Computed values

- hexagonal zinc(II) selenide: GGA-PBEsol (remark: without LO-TO splitting) ω_max(Γ) 213 cm^-1 [experiment: ZnSe (zinc blende, F-43m): highest zone-centre phonon = 205 cm⁻¹ (powder, 300 K, Raman scattering)]
- ordered In0.5Al0.5N (P3m1), at 6 GPa: GGA-PBE (remark: without LO-TO splitting) ω_max(Γ) 727 cm^-1